gallium nitride, uniaxial strain ∥ [0001]: -1%; GGA-PBEsol; lattice constant a: 3.189 Å; lattice constant c: 5.134 Å; density: 6.150 g/cm³; mean distance to the nearest neighbour: 1.944 Å; shortest distance from Ga to its first shell of neighbours: 1.944 Å; longest distance from Ga to its first shell of neighbours: 1.944 Å [expt.: GaN (wurtzite, P63mc): a = 3.189, c = 5.186 Å (single crystal, 5e+19 carriers per cm³, 298 K, high-pressure grown platelets); unstrained GaN (hexagonal, P63mc): density 6.1 g/cm³ (293 K)]
zincblende aluminum phosphide [F4̄3m], under biaxial strain of -0.8% in the (001) plane; LDA; hole mass (harmonic mean over directions): 0.359 m_e
ordered GeS₀.₅Se₀.₅ [Pmc2₁]; r2SCAN+rVV10; volume: 22 Å³/atom
ordered In₀.₅Ga₀.₅P₀.₅Sb₀.₅ [Pmm2], under biaxial strain of -0.8% in the (001) plane; GGA-PBE; volume: 28 Å³/atom
CaF2 [Fm-3m], -0.75% uniaxial strain along [110]; r²SCAN (remark: without LO-TO splitting); highest zone-center phonon: 331 cm-1 [expt.: unstrained CaF2 (fluorite, Fm-3m): highest zone-centre phonon 323 cm⁻¹ (single crystal, 300 K, Raman spectroscopy)]
ordered Ta₀.₅Nb₀.₅SeSI₂, two-dimensional crystal, uniaxial strain εyy = +3%, y in-plane and ⊥ shortest lattice vector; r2SCAN+rVV10; calculated band gap: 1.6 eV
SnSi₂ [P3m1]; revPBE; calculated smallest direct gap: 0.195 eV
silicon [P6₃/mmc]; GGA-PBE; lowest optical phonon at the zone centre (negative if imaginary): -99.22 cm⁻¹
vanadium dioxide(B) [C2/m], under biaxial strain of +2% in the (100) plane; GGA-PBE; lattice constant a: 11.72 Å; lattice constant b: 3.788 Å; lattice constant c: 6.561 Å; density: 3.955 g/cm³; mean distance to the nearest neighbour: 1.825 Å; shortest distance from O to its first shell of neighbours: 1.690 Å [expt.: VO2 (C2/m): a = 12.03, b = 3.69, c = 6.42 Å (powder, on the paper's own axes); unstrained VO2 (VO2(B), C2/m): density 4.05 g/cm³]
Sc₂In₃AlN₆ [Cm], under biaxial strain of -1.2% in the (001) plane; GGA-PBE; lattice constant a: 16.52 Å; lattice constant b: 3.179 Å; lattice constant c: 5.624 Å; density: 6.476 g/cm³; mean distance to the nearest neighbour: 2.206 Å; shortest distance from Sc to its first shell of neighbours: 2.193 Å
MnPtSb [F4̄3m]; GGA-PBE (remark: doubtful); spin polarisation near the Fermi level: 65.65 %
MnCoAl₂ [P4/mmm], under biaxial strain of -1.2% in the (110) plane; GGA-PBEsol; volume: 12 Å³/atom
Sc2TiSiO7 [Cm], +1% uniaxial strain along [100], other dimensions held; rigid-ion Morse (force field); energy relative to the unstrained cell: 0.741 meV/atom; uniaxial stress, positive in tension: 1.853 GPa
ZnIn2S4, sheet, +3% uniaxial strain along a shortest lattice vector; LDA; mean distance to the nearest neighbour: 2.391 Å; height between the outermost atoms: 9.204 Å; shortest distance from In to its first shell of neighbours: 2.386 Å; longest distance from In to its first shell of neighbours: 2.740 Å; transverse strain in the plane: -1.503 %
Gd₅Sb₂O₁₀Br [C2/m]; PBE+U; magnetic moment: 0.4 μB/atom
Hf₃Fe₆Sn₂C [P3̄m1]; PET-OMat-S (machine-learned potential); elastic constant C11: 125.3 GPa; elastic constant C12: 20.25 GPa; elastic constant C13: 92.59 GPa; elastic constant C33: 336.4 GPa; elastic constant C44: 12.59 GPa
In₆Se₇ [P2₁/m], at 1 GPa; GGA-PBEsol; volume: 25 Å³/atom [expt.: In6Se7 (P21) at ambient pressure: volume 25.55 Å³/atom (diffraction)]
aluminum arsenide, under biaxial strain of -1.6% in the (110) plane; GGA-PBE; volume: 23 Å³/atom [expt.: unstrained AlAs (F-43m): volume 22.67 Å³/atom (diffraction)]
H₂Sb₂ZrO₆ [P3̄m1]; MACE-MPA-0+D3(BJ) (machine-learned potential); formation energy: -1.5 eV/atom
ordered Na₀.₅Li₀.₅Br [P4/mmm]; LDA; bulk modulus: 29 GPa
wurtzite zinc selenide [P6₃mc], under biaxial strain of +3% in the (0001) plane; Stillinger-Weber (force field); energy relative to the unstrained cell: 15.23 meV/atom; mean in-plane stress, positive in tension: 3.673 GPa
ordered Cd₀.₂Zn₀.₈Te [I4̄m2]; GGA-PBE; hole mass (harmonic mean over directions): 0.170 m_e
CuSe [P42/mmc]; GGA-PBE; density: 5.481 g/cm³; mean distance to the nearest neighbour: 2.431 Å; lattice constant a: 3.698 Å; lattice constant c: 6.316 Å; mean distance from the Se site to its 4 nearest neighbours: 2.431 Å [expt.: CuSe (klockmannite, P63/mmc): density 5.99 g/cm³ (natural mineral)]
HfZrSe4, sheet, +1% biaxial strain in its plane; GGA-PBE; hole mass (harmonic mean over directions): 0.176 m_e
cubic cesium germanium iodide; TASK; hole mass (harmonic mean over directions): 0.054 m_e
InBP₂ [R3m]; MACE-MPA-0 (machine-learned potential); volume: 18 Å³/atom
ordered Sn₀.₂₅Si₀.₂₅Ge₀.₅ [I4̄2d], under biaxial strain of -3% in the (001) plane; r²SCAN; electron effective mass: 0.25 m_e
AlCo [Pm3̄m], in the SiCo lattice; GGA-PBEsol; mean distance to the nearest neighbour: 2.384 Å; mean distance from the Al site to its 8 nearest neighbours: 2.384 Å
tungsten monosulfide [P6̄m2], in the NbS lattice; LDA; density of states within about 0.2 eV of the Fermi level: 0.833 states/eV per atom; mean Fermi velocity: 5.610 10⁵ m/s
Mo₂Re₂ZnAl [Cm], under biaxial strain of +2.4% in the (100) plane; GGA-PBEsol; lattice constant a: 9.266 Å; lattice constant b: 3.200 Å; lattice constant c: 6.425 Å; density: 12.21 g/cm³; mean distance to the nearest neighbour: 2.646 Å; shortest distance from Zn to its first shell of neighbours: 2.703 Å
gamma-silicon nitride; LDA; calculated smallest direct gap: 3.318 eV [expt.: band gap 4.8 eV (c (cubic))]
MoSSe, two-dimensional crystal; r²SCAN; electron affinity: 4.2 eV